First-principles data

crystal  space group  case  method  remark  volume [Å³ per atom]  experiment
Hf2TaS5Se  P3m1  +3% uniaxial strain along [1-100]  PBE+D3(BJ)  -  21.3  -
CoNi3GeSi3  Pm  +1% biaxial strain in the (010) plane  GFN1-xTB (tight binding)  doubtful: it relaxed to a cell whose proportions differ from the given one's by over 8%  13.3  -
Ba3ZrHf2O9 (barium zirconium hafnium oxide)  P4/mmm  -  GGA-PBEsol  -  14.4  -
InCl (indium(I) chloride)  Cmcm  -1.2% [010] uniaxial strain  PET-OMAD-S (machine-learned potential)  -  27.5  unstrained InCl (P213): volume = 29.56 Å³/atom (diffraction)
HfTiV2Si4 (hafnium titanium vanadium silicide)  Pm  -  GGA-PBEsol  -  14.3  -
YInN2 (yttrium indium nitride)  P-3m1  -  r²SCAN  -  13.7  -
B2S2Te  I41md  -3.6% [110] uniaxial strain  PET-MAD-S 1.6 (machine-learned potential)  -  16.6  -
NbVC (niobium vanadium carbide)  P3m1  -  vdW-DF-cx  -  12.4  -